First-principles data

MoF3 (molybdenum fluoride) (R-3c) by PBE -> V/N 13.9 Å³/atom [experiment: volume 14.10 Å³/atom (diffraction)]
AgCrSeTe (R3m), +3% biaxial strain parallel to (0001) by PBE -> magnetic moment 0.75 μB/atom
B5AlN4P2 (Cm) by PET-OMat-S (machine-learned potential) -> VRH shear modulus G 65.48 GPa, Young's modulus (Voigt–Reuss–Hill average) 164.3 GPa, Poisson's ratio (Voigt–Reuss–Hill average) 0.255, v_L (polycrystal) 8.814 km s⁻¹, aggregate shear-wave velocity V_S 5.056 km s⁻¹, Debye temperature from elastic constants 757.6 K
ordered CsSn0.5Ge0.5Cl3 (Pm) by AM05 -> formation energy per atom -1.58 eV atom⁻¹
zinc-blende CuO by MACE-MPA-0 (machine-learned potential) -> formation energy per atom -0.57 eV atom⁻¹ [experiment: CuO (monoclinic, C2/c): formation enthalpy -157.3 kJ/mol]
Au9HgSn2 intermetallic (C2), +3% biaxial strain parallel to (001) by PBEsol -> calculated band-gap energy 0.00 eV
Ta4Nb2N3 (tantalum niobium nitride) (C2/m) by MACE-MPA-0 (machine-learned potential) -> V/N 13.7 Å³/atom
FePtNi6 intermetallic (P4/mmm), [100] axis strained uniaxially by +1% by MACE-MPA-0 (machine-learned potential) -> V/N 11.7 Å³/atom
TaSnSe4 (tantalum tin selenide) (P-3m1) by PBE+D3(BJ) -> formation energy per atom -0.53 eV atom⁻¹
K3NaCrCl6 (potassium sodium chromium chloride) (R-3m), at a pressure of 8 GPa by r²SCAN -> magnetic moment 0.36 μB/atom
Sc2InN3 (scandium indium nitride) (Immm) by PBE (remark: doubtful: it includes the strain energy of another functional's geometry) -> configurational energy relative to the ordered C2/m structure containing 44% unlike pairs 8.320 meV per atom
bixbyite La2O3, +1.6% biaxial strain parallel to (111) by PBEsol (remark: without LO-TO splitting) -> highest phonon wavenumber at q = 0 (without LO–TO splitting) 504 cm⁻¹ [experiment: unstrained La2O3 (P-3m1): highest zone-centre phonon 408 cm⁻¹ (single crystal, Raman spectroscopy)]